Simulation summary

[r2SCAN meta-GGA] L10 iron platinum (P4/mmm), at 10 GPa: D(E) averaged from about 0.2 eV below to about 0.2 eV above EF = 0.577 states/eV per atom, mean Fermi velocity ⟨vF⟩ = 5.621 10⁵ m/s, spin polarization near the Fermi level = -51.20 %, maximum local spin moment = 3.182 μ_B [observed: FePt (P4/mmm): ordered moment = 2.8 μB (for Fe, by neutron diffraction, on a bulk sample)]
[DFT (PBE)] KLaHf2O6 (Amm2): heat of formation = -3.33 eV/atom
[DFT (PBE)] monoclinic dicopper tin trisulfide: minimum distance from Sn to its nearest neighbors = 2.439 Å, longest Sn bond length in the first coordination shell = 2.549 Å
[PET-OMAD-S (machine-learned potential)] rock-salt TaC (Fm-3m): polycrystalline longitudinal sound velocity = 5.934 km s⁻¹, vt (polycrystal) = 3.267 km s⁻¹, Debye characteristic temperature from elastic data = 488.4 K [observed: Debye temperature = 459 K (NaCl type, 298 K, diffraction, X-ray Debye-Waller factors)]